First-principles data

Task: estimate the GW (G₀W₀@r2SCAN) result for Na$_{2}$Sr$_{2}$Ti$_{4}$VSi$_{2}$O$_{16}$(PO$_{4}$) [Pc, no. 7].
Answer: calculated bandgap 5.5 eV

Q: What does DFT-r2SCAN give for Th$_{2}$IrReI$_{2}$ [R3m, no. 160]?
A: The E$_{f}$ is -0.9 eV per atom.

Task: estimate the DFT-r2SCAN result for CaIrGeH [P4/nmm].
Answer: net spin moment 0.0 μ_B/atom

Task: estimate the DFT-r2SCAN result for KCdTl [Imma, no. 74].
Answer: hyperbolic bandwidth 0.00 eV, CIELAB chroma C*$_{ab}$ 6, perceptual lightness L* 91, CIE a* -1, b* (yellowness/blueness) 6 and lowest plasma energy ħω_p over all polarisations 3.89 eV

Task: estimate the r2SCAN+rVV10 result for PdSiAs [P213].
Answer: calculated bandgap 0.0 eV

Q: What does DFT-r2SCAN give for BePH [P4/nmm, no. 129]?
A: The atomic volume is 13 Å³ per atom.

Q: What does isotropic Eliashberg theory in PBEsol give for NaAgIn4Bi [P4/mmm]?
A: The superconducting critical temperature T$_{c}$ from the isotropic Eliashberg equations is 3.3 K.

Q: What does r2SCAN+rVV10 give for Cu$_{2}$ZrTeI$_{4}$ [I4, no. 79]?
A: The calculated bandgap is 0.6 eV.

Task: estimate the linear response in PBEsol result for Li$_{2}$HgSn [Fm$\bar{3}$m, no. 225].
Answer: electron-phonon coupling constant λ 0.93

Q: What does Slack's formula on r2SCAN's elastic constants give for Be$_{3}$Al$_{3}$C$_{3}$N [R3m, no. 160]?
A: The κ$_{L}$ (Slack, 300 K) is 72.4 W m-1 K-1.

Task: estimate the DFT-r2SCAN result for AgLa3S7Sn [P6_3].
Answer: electronic dielectric constant 6.82, lowest optical phonon frequency at Γ 33 1/cm, frequency of the highest optical mode at the Γ point (LO–TO splitting included) 399 1/cm and mean infrared-active phonon frequency 106 1/cm

Task: estimate the r2SCAN+rVV10 result for Sr$_{2}$Mg$_{2}$SbAs$_{3}$ [Imm2, no. 44].
Answer: net spin moment 0.0 μ_B/atom

Task: estimate the r2SCAN+rVV10 result for SrPbS$_{2}$ [I4$_{1}$/amd, no. 141].
Answer: calculated bandgap 1.9 eV

When CuGaS0.5Se1.5 (alloy, I-42d) is measured, the band gap is 1.87 eV (experimental value quoted from Samanta).
Task: estimate the DFT-HSE06 result for Cu$_{2}$Ga$_{2}$Se$_{3}$S [Fmm2, no. 42].
Answer: calculated bandgap 1.1 eV

Task: estimate the DFT-r2SCAN result for Li$_{3}$ScF$_{6}$ [P321, no. 150].
Answer: E$_{f}$ -3.6 eV per atom

Q: What does DFT-r2SCAN give for Nb3As [I-4]?
A: The transport spin polarization (negative if minority spins dominate) is 0.0 %, the lowest intraband plasma frequency over all polarization directions is 1.68 eV, the largest principal value of the plasma frequency tensor is 1.88 eV, the resistivity–mean free path product is 31.1 10⁻¹⁶ Ω m², the minimum ρλ over the transport axes is 28.8 10⁻¹⁶ Ω m² and the ρ$_{0λ}$ along the worst transport axis is 32.3 10⁻¹⁶ Ω m².

Q: What does rev-vdW-DF2 give for AuBrTe2 [Cmcm]?
A: The E$_{f}$ is -0.2 eV per atom.

Task: estimate the DFT-PBEsol result for Li$_{2}$V$_{8}$Au$_{3}$H$_{7}$ [Cmme, no. 67].
Answer: density 8.65 g/cm³ and Fermi-level density of states 0.46 per eV per atom

Task: estimate the DFT-r2SCAN result for KB$_{3}$O$_{5}$ [Cm, no. 8].
Answer: electronic dielectric constant 2.11

As measured, PbWO4 (I41/a) has a formation enthalpy of -1121 kJ/mol (298 K, Kubaschewski's thermochemical tables).
Task: estimate the r2SCAN+rVV10 result for tetragonal PbWO$_{4}$.
Answer: E$_{f}$ -2.1 eV per atom

Q: What does DFT-r2SCAN give for BaMgTi$_{2}$O$_{6}$ [R3, no. 146]?
A: The density is 4.90 g/cm³ and the cohesive energy of the solid is 6.21 eV per atom.

Q: What does PBEsol, at 300 K with vibrations give for Y3Tc [Pnma]?
A: The atomic volume at 300 K with phonon contributions (PBEsol) is 26.03 Å³ per atom.

Task: estimate the PBEsol, harmonic result for Th2SbN2 [I4/mmm] (element: Sb).
Answer: softest optical mode frequency at q = 0 in GGA-PBEsol (negative if unstable) 68 1/cm, PBEsol maximum zone-center phonon frequency without the nonanalytic term 554 1/cm, minimum phonon wavenumber over wave vectors that double the unit cell (DFT-PBEsol, negative when imaginary) 27 1/cm, most negative phonon frequency (PBEsol, 0 if no imaginary modes) -14 1/cm and ω$_{max}$ (PBEsol phonons) 657 1/cm

Q: What does PBEsol, for the best-conducting or the mean polarisation give for Dy$_{5}$ZrS$_{8}$ [Immm, no. 71] (wavelength: 555, thickness: 200)?
A: The lowest plasmon energy for the most conductive or the average polarisation is 1.64 eV.

Experimentally, V2O5 (Pmmn) has an optical gap of 2.31 eV (powder, diffuse reflectance).
Task: estimate the DFT-HSE06 result for V2O5 [C2].
Answer: calculated bandgap 3.0 eV

Q: What does DFT-r2SCAN give for low-temperature monoclinic BaBiO$_{3}$ [P2$_{1}$/c, no. 14]?
A: The E$_{f}$ is -2.0 eV per atom.

Q: What does HSE06 with spin-orbit coupling give for BeCdSi$_{2}$As$_{4}$ [Pc, no. 7]?
A: The calculated bandgap is 1.5 eV.

Q: What does DFT-r2SCAN give for In$_{2}$O$_{2}$(CO$_{3}$) [Cm, no. 8]?
A: The atomic volume is 12 Å³ per atom.

Q: What does DFT-r2SCAN give for NaCa3Be2Si2S2 [R-3m]?
A: The E$_{f}$ is -1.0 eV per atom.

Task: estimate the r2SCAN+rVV10 result for PdInGaTe4 [I-4].
Answer: atomic volume 31 Å³ per atom

Task: estimate the DFT-r2SCAN result for Ba$_{3}$W$_{2}$O$_{9}$ [R$\bar{3}$c, no. 167].
Answer: density 7.36 g/cm³, decomposition energy (negative if stable) 0 meV per atom and cohesive energy of the solid 6.32 eV per atom

Task: estimate the DFT-r2SCAN result for YScAl$_{2}$C$_{2}$O$_{2}$ [R$\bar{3}$m, no. 166] (remark: without LO-TO splitting).
Answer: highest phonon wavenumber at q = 0 (without LO–TO splitting) 762 1/cm